Simulation summary

Task: estimate the PBE result for CH3B3O3 in I212121.
Answer: formation energy from the elements -1.2 eV atom⁻¹

Task: estimate the r2SCAN result for Rb2Bi2(SeO3)3F2 in Cm.
Answer: formation energy from the elements -1.5 eV atom⁻¹

Q: What does r2SCAN give for NaMnS2 in I-42d?
A: The net spin moment is 0.0 μ_B/atom.

Q: What does r2SCAN+U give for Sr5Co2Fe2O11 in Immm?
A: The average volume per atom is 13 Å3/atom.

Task: estimate the HSE06 result for strontium oxide in R3m.
Answer: calculated E_g^dir 3.89 eV
When SrO (NaCl type, Fm-3m) is measured, the smallest direct gap is 5.79 eV (single crystal, 2 K, direct gap at X point).

Q: What does PBE give for MgCoGa2 in P-421m?
A: The average volume per atom is 17 Å3/atom.

Q: What does r2SCAN+U give for Cs2ZnMnO4 in Pc?
A: The average volume per atom is 18 Å3/atom.

Q: What does r2SCAN give for CaBeSi in P-6m2?
A: The average volume per atom is 19 Å3/atom.

Task: estimate the the RPA on formation and cohesion (on PBEsol's orbitals) result for MgBe2N2 in P-3m1.
Answer: ACFDT-RPA formation energy -1.18 eV atom⁻¹ and atomisation energy per atom within the random phase approximation (RPA) 4.66 eV atom⁻¹

Q: What does PBEsol, harmonic give for NaLiThN2 in P-3m1?
A: The PBEsol frequency of the lowest zone-center optical mode (imaginary given as negative) is 51 cm-1, the highest zone-centre vibrational frequency in PBEsol neglecting LO–TO splitting is 601 cm-1, the PBEsol frequency of the softest cell-doubling mode (negative values denote imaginary modes) is 29 cm-1, the most negative phonon frequency (PBEsol, 0 if no imaginary modes) is -17 cm-1 and the ω_max (PBEsol phonons) is 644 cm-1.

Task: estimate the r2SCAN result for CdFeO3 in Pnma.
Answer: formation energy from the elements -1.3 eV atom⁻¹

Task: estimate the r2SCAN+rVV10 result for LiCaAs in Pnma.
Answer: formation energy from the elements -1.1 eV atom⁻¹

Task: estimate the PBE result for Ba3Co(CN)3 in P63/m.
Answer: ρ_calc 4.38 g/cm^3, formation energy with respect to competing phases -112 meV/atom and cohesive energy per atom 5.62 eV atom⁻¹

Task: estimate the PBE result for BaOsIr5P2 in P4/mmm.
Answer: net spin moment 0.0 μ_B/atom

Q: What does r2SCAN give for Cs3RbSn4 in R3m?
A: The net spin moment is 0.0 μ_B/atom.

Task: estimate the r2SCAN result for MgMn6Ga2Sn4 in Amm2.
Answer: formation energy from the elements -0.1 eV atom⁻¹

Task: estimate the r2SCAN+rVV10 result for strontium metavanadate in Cmc21 (without spin polarization).
Answer: ρ_calc 3.51 g/cm^3 and cohesive energy per atom 6.04 eV atom⁻¹

Task: estimate the r2SCAN result for RbBS3 in P21/c.
Answer: average volume per atom 24 Å3/atom
Experimentally, it has a volume of 23.33 Å³/atom (diffraction).

Task: estimate the AFQMC on cohesion (with the RPA's size correction) result for BaSi2B2O8 in P-3.
Answer: AFQMC atomization energy per atom 6.52 eV atom⁻¹ and relative correlation contribution to the cohesive energy 28 %

Q: What does r2SCAN give for LiAgSe in Fddd?
A: The formation energy from the elements is -0.8 eV atom⁻¹.

Task: estimate the r2SCAN result for Li3Ge2Si4N9 in P1.
Answer: average volume per atom 10 Å3/atom

Task: estimate the r2SCAN result for MgRh3H in Pm-3m.
Answer: net spin moment 0.0 μ_B/atom

Task: estimate the r2SCAN result for YbNiC2 in Cc (without spin polarization).
Answer: bulk modulus B 145 GPa

Q: What does HSE06 give for antifluorite Na2Se in Fm-3m?
A: The calculated bandgap is 3.0 eV.

Q: What does r2SCAN+rVV10 give for Ag2PdF6 in P-31m?
A: The average volume per atom is 14 Å3/atom.

Q: What does r2SCAN linear response give for Cs2CrI3Br in Fmm2 (transition: Néel)?
A: The linear-response Curie–Weiss temperature Θ_CW is -2 K.

Task: estimate the r2SCAN result for Cs2PtH4 in I4/mmm.
Answer: ρ_calc 4.54 g/cm^3, formation energy with respect to competing phases -34 meV/atom and cohesive energy per atom 2.82 eV atom⁻¹

Task: estimate the r2SCAN result for KSrNb2O6 in P4/mmm.
Answer: average volume per atom 13 Å3/atom

Task: estimate the r2SCAN result for orthorhombic TiNiSi in Pnma.
Answer: formation energy from the elements -0.9 eV atom⁻¹

Q: What does PBE give for EuRu4B4 in P42/nmc?
A: The formation energy from the elements is -0.3 eV atom⁻¹.

Q: What does r2SCAN+rVV10 give for MnNb2TeS3 in Pc?
A: The calculated E_g^dir is 0.76 eV.

Q: What does r2SCAN give for KAgNb2O6 in R3m?
A: The calculated E_g^dir is 2.69 eV.